{"formula": "Fe3Co2Ni7", "sg": "#5", "case": "+2% biaxial strain in the (001) plane, other dimensions held", "xc": "HSE06 hybrid DFT", "density of states within about 0.4 eV of the Fermi energy [states/eV per atom]": 0.222, "degree of spin polarisation around E_F [%]": -0.03, "highest spin magnetic moment among all atomic sites [μ_B]": 3.402}
{"formula": "Zr6CN4O", "sg": "#5", "case": "-3% biaxial strain in the (001) plane", "xc": "r2SCAN meta-GGA", "density of states within about 0.4 eV of the Fermi energy [states/eV per atom]": 0.284, "strain energy [meV per atom]": 32.56, "direction-averaged in-plane stress σ_ip (positive for tension) [GPa]": -14.49}
{"formula": "C10H12Cl2AgN4O2", "sg": "#2", "case": "at 3 GPa", "xc": "SOGGA", "remark": "doubtful: the average over energy may be far from the value at the Fermi level itself, and can even change the other way", "density of states within about 0.4 eV of the Fermi energy [states/eV per atom]": 0.087}
{"formula": "Pt4NiAg", "sg": "P4/mmm", "case": "no spin", "xc": "AM05", "density of states within about 0.4 eV of the Fermi energy [states/eV per atom]": 1.342}
{"formula": "Hf4S6SeTe", "sg": "#156", "xc": "MS-B86bl", "density of states within about 0.4 eV of the Fermi energy [states/eV per atom]": 0.194}
{"formula": "Sr3Zn6Sn3PbGe2", "sg": "#42", "xc": "vdW-DF3-opt1", "density of states within about 0.4 eV of the Fermi energy [states/eV per atom]": 0.300}
{"formula": "Hf2Ta2S5Se3", "sg": "#156", "case": "at 3 GPa", "xc": "DFT-LDA", "density of states within about 0.4 eV of the Fermi energy [states/eV per atom]": 0.355}
{"formula": "W2MoReSe8", "sg": "#44", "case": "+1% biaxial strain in the (010) plane", "xc": "r2SCAN+D3(BJ)", "density of states within about 0.4 eV of the Fermi energy [states/eV per atom]": 0.233, "strain energy [meV per atom]": 2.339, "direction-averaged in-plane stress σ_ip (positive for tension) [GPa]": 1.727}
{"formula": "Zr4Ti4CdAg3", "sg": "I4mm", "xc": "HSE06 hybrid DFT", "density of states within about 0.4 eV of the Fermi energy [states/eV per atom]": 0.503}
{"formula": "Co3Ni3Ge2Si4", "sg": "#6", "case": "at 4 GPa", "xc": "DFT-LDA", "remark": "doubtful: the average over energy may be far from the value at the Fermi level itself, and can even change the other way", "density of states within about 0.4 eV of the Fermi energy [states/eV per atom]": 0.522}
{"formula": "Li2ReSe3", "sg": "#167", "xc": "N12", "density of states within about 0.4 eV of the Fermi energy [states/eV per atom]": 0.518}
{"formula": "UPd2Si2", "sg": "#139", "xc": "HSE06 hybrid DFT", "density of states within about 0.4 eV of the Fermi energy [states/eV per atom]": 0.580, "highest spin magnetic moment among all atomic sites [μ_B]": 2.516, "observed": "ordered moment 2.3 μB (for U)"}